compound & space group & case & functional & mean atomic volume [Å³ per atom] & lab value \\
\hline
tetragonal AgBGeO$_{4}$ & I$\bar{4}$ & - & r²SCAN & 11.6 & - \\
A15 AuV$_{3}$ & - & (001) biaxial strain, ε = +2.4% & OFR2 & 14.5 & unstrained AuV3 (Pm-3m): volume = 15.57 Å³/atom (diffraction) \\
TaCoAl5 & P4/mmm & - & r²SCAN & 15.1 & - \\
trigonal ordered In$_{0.5}$Al$_{1.5}$BP$_{3}$ & P3m1 & - & PBEsol & 18.0 & - \\
In4AsPBi2 & I-4 & +0.75% biaxial strain in the (001) plane & PBEsol & 32.0 & - \\
tetragonal ordered In$_{2}$CS$_{0.5}$Se$_{0.5}$ & I$\bar{4}$ & - & vdW-DF3-opt2 & 21.5 & - \\
orthorhombic PtCoW$_{2}$ & Pmm2 & - & PET-OMat-S (machine-learned potential) & 14.5 & - \\
cubic ZnCaRb$_{2}$F$_{6}$ & Fm$\bar{3}$m & - & PET-MAD-S 1.6 (machine-learned potential) & 15.6 & - \\
tetragonal Cu$_{2}$AgSbTe$_{4}$ & I$\bar{4}$2m & (110) biaxial strain, ε = +1.5% & r²SCAN & 30.1 & - \\
MgCdTe2 & R3m & -1% uniaxial strain along [0001] & BEEF-vdW & 35.9 & - \\
RbLiZrF6 & P312 & - & PET-MAD-S 1.6 (machine-learned potential) & 17.1 & - \\
α′-digallium trisulfide & Cc & - & WC & 21.5 & volume = 21.34 Å³/atom (294 K, diffraction) \\
hexagonal Al$_{6}$AuSi$_{2}$ & P$\bar{6}$2m & - & PBEsol & 16.6 & - \\
monoclinic AuPd$_{7}$ & C2/m & - & PET-MAD-S 1.6 (machine-learned potential) & 15.3 & - \\
tetragonal CuNi$_{2}$Hf$_{3}$ & P4/mmm & - & MS-PBEl & 15.9 & - \\
rhombohedral Hg$_{4}$PbSe$_{2}$Te$_{3}$ & R3m & - & r²SCAN & 35.1 & - \\
rhombohedral SbAlF$_{6}$ & R$\bar{3}$ & - & PET-MAD-S 1.6+D3(BJ) (machine-learned potential) & 12.9 & - \\
orthorhombic PdNiV$_{8}$ & Cmmm & - & HSE06 & 13.0 & - \\
orthorhombic CdHg$_{2}$SeTe$_{2}$ & Imm2 & external pressure of 3 GPa & PBEsol+D3(BJ) & 29.6 & - \\
chalcopyrite copper aluminum selenide & - & - & r2SCAN+D3(BJ) & 21.3 & volume = 21.54 Å³/atom (diffraction) \\
tetragonal Pd$_{3}$W & I4/mmm & external pressure of 10 GPa & EAM (force field) & 15.0 & - \\
orthorhombic Ni$_{2}$MgCa$_{2}$ & Immm & - & PBEsol & 20.3 & - \\
WTi4 & C2/m & - & r²SCAN & 16.8 & - \\
monoclinic ordered RbAu$_{3}$Se$_{1.5}$S$_{0.5}$ & Cm & - & PET-MAD-S 1.6 (machine-learned potential) & 29.0 & - \\